Calculations on cubic Mg1 O1 Sr3 in Pm-3m with r2SCAN yield a K_0 of 34 GPa. With PBEsol, we obtain for cubic Mg1 P1 Zr3 in Pm-3m a K_0 of 101 GPa. Calculations on TiCoNi2 in P4/mmm (on the lattice of TiNi2Pd) with r2SCAN yield a K_0 of 119 GPa. Calculations on NiF3 in Pm-3m with PBEsol yield a K_0 of 115 GPa. Calculations on orthorhombic Cd1 Cu2 Sn1 Te4 in Ama2 with SevenNet-l3i5 (machine-learned potential) yield a K_0 of 42 GPa. Calculations on trigonal Ba2 Ca1 Sb2 in P-3m1 (on the lattice of Ba2SrSb2) with PBEsol yield a K_0 of 25 GPa. With SevenNet-l3i5 (machine-learned potential), we obtain for monoclinic Pt1 S6 Se2 Sn3 in C2 a K_0 of 34 GPa. With HSE06+D3, we obtain for monoclinic C7H5Bi in Pc a K_0 of 11 GPa. With MACE-MPA-0 (machine-learned potential), we obtain for Fe6Pd5Ni in Immm a K_0 of 165 GPa. Calculations on hexagonal Ga4 N3 Sb1 in P63mc with PET-OMat-S (machine-learned potential) yield a K_0 of 93 GPa. Calculations on orthorhombic Cu1 Mn1 Sn1 in Pnma with PBEsol yield a K_0 of 104 GPa. With LDA, we obtain for hexagonal scandium antimonide (ScSb) in P63/mmc (started as wurtzite) a K_0 of 58 GPa. In experiments on ScSb (Fm-3m), the bulk modulus is 58 GPa (powder, synchrotron X-ray diffraction under pressure). Calculations on Mg2SnTe3 in P-3m1 with HSE06 yield a K_0 of 48 GPa. Calculations on orthorhombic Al1 N4 Sc1 Y2 in Cmmm with PET-OMAD-S (machine-learned potential) yield a K_0 of 173 GPa. With PET-OMat-S+D3(BJ) (machine-learned potential), we obtain for tetragonal Ca1 S4 Sr3 in P4/mmm a K_0 of 53 GPa. Calculations on tetragonal Au1 In3 Sb2 Te2 in P-4m2 with r2SCAN yield a K_0 of 45 GPa.